First-principles data

ordered Ge0.125Si0.875 [R3m, no. 160], (0001) plane strained biaxially by -4.5% by GFN1-xTB (tight binding) → volume 20.9 Å³ per atom
ordered Zr0.5Ti0.5Cu [P4mm, no. 99] by MACE-MPA-0 (machine-learned potential) → volume 16.1 Å³ per atom
MoGeSi [P21/m, no. 11] by PBE → volume 15.1 Å³ per atom
defect chalcopyrite ZnGa2Se4 [I-4, no. 82] by PET-OMat-S (machine-learned potential) → volume 25.1 Å³ per atom
NbWS4 [P-6m2] by r2SCAN+rVV10 → volume 18.8 Å³ per atom
rutile NbO2 [P42/mnm, no. 136] by MACE-MPA-0 (machine-learned potential) → volume 12.2 Å³ per atom; vs measured: NbO2 (I41/a): volume = 11.72 Å³/atom (diffraction)
Al3V3N8 [R-3m, no. 166], (0001) plane strained biaxially by -3% by PBE → volume 9.5 Å³ per atom
Bi2Os2O7 pyrochlore by SevenNet-l3i5 (machine-learned potential) → volume 13.0 Å³ per atom
In4P2AsSb [Pmm2, no. 25], under uniaxial strain of +1.5% in the [010] direction by PBE → volume 29.8 Å³ per atom
Cs2Bi2Ni2O7 [P-3m1, no. 164] by PBE+U → volume 21.7 Å³ per atom
CsAsCl4 [Cmmm, no. 65] by PBEsol → volume 34.0 Å³ per atom
BiSbO2S2 [Cmmm, no. 65] by PBE → volume 19.6 Å³ per atom